- K₂CdSnS₄(001) [No. 121], slab thickness = 13.4 Å: HSE06 theoretical band gap 1.14 eV [lab value: bulk K2CdSnS4 (monoclinic): band gap = 2.2 eV]
- LiAlSe₂(110) [No. 122], slab thickness = 8.3 Å: HSE06 theoretical band gap 3.81 eV [lab value: bulk LiAlSe2 (Pna21): band gap = 3.6 eV (powder, optical band gap)]
- Mg₂CdZnO₄(11-20) [No. 156], slab thickness = 5.0 Å: HSE06 theoretical band gap 3.10 eV
- Ru₂PtNiAl₄(110) [No. 123], slab thickness = 6.4 Å: HSE06 theoretical band gap 0.00 eV
- KAg₃Cl₂F₄ [No. 65]: HLE17 theoretical band gap 0.00 eV
- Si₃C₂Ge(100) [No. 31], slab thickness = 9.3 Å: HSE06 theoretical band gap 0.68 eV
- MgIr₂Zn₆(11-20) [No. 166], slab thickness = 7.3 Å: HSE06 theoretical band gap 0.00 eV
- V₃CrMn(001) [No. 63], slab thickness = 6.1 Å: HSE06 theoretical band gap 0.00 eV
- SnGe₂Se₂Te [No. 36]: N12-SX theoretical band gap 1.08 eV
- Ba₂Pt₂Al(10-10) [No. 166], slab thickness = 5.0 Å: HSE06 theoretical band gap 0.00 eV
- InGa₃Al₂P₆(100) [No. 5], slab thickness = 5.9 Å: BEEF-vdW theoretical band gap 0.74 eV
- TaAuAg(110) [No. 129], slab thickness = 6.0 Å: HISS theoretical band gap 0.00 eV
- Ba₅Ca(110) [No. 38], slab thickness = 9.1 Å: PBEsol theoretical band gap 0.00 eV
- RhMnSe4 [P2/m]: HSE06 theoretical band gap 0.00 eV
- Sc₄CuAg₃O₈ [No. 166]: PBEsol theoretical band gap 2.05 eV
- AuAg8 [I4/mmm], (110) surface, 12.2 Å film: PBEsol theoretical band gap 0.00 eV
- InAuZrTe₃(010) [No. 11], slab thickness = 8.1 Å: HSE06 theoretical band gap 1.03 eV
- Mg₂Rh₃Ge₂(10-11) [No. 166], slab thickness = 10.9 Å: OFR2 theoretical band gap 0.00 eV
- alpha-MoB₂ [No. 191]: r2SCAN theoretical band gap 0.00 eV [lab value: band gap = 0 eV (hexagonal, metallic, no gap)]
- Ni₂AuIn₄, (10-11)-cut slab, ≈7-Å-thick layer with the outermost In substituted by Sn, indices in the ordered crystal's lattice basis: PBEsol+DMFT theoretical band gap 0.00 eV
- ZnTe [No. 166], isolated sheet, 2 ML: HSE06+D3 theoretical band gap 1.83 eV [lab value: bulk ZnTe (F-43m): band gap = 2.26 eV (298 K)]
- La3Ag2Al7 [R-3m]: HSE06 theoretical band gap 0.00 eV
- Cs₂Se(010) [No. 43], slab thickness = 19.2 Å: PBEsol+D3(BJ) theoretical band gap 1.60 eV
- LiC₂HO₂(010) [No. 2], slab thickness = 9.4 Å: PBEsol theoretical band gap 2.94 eV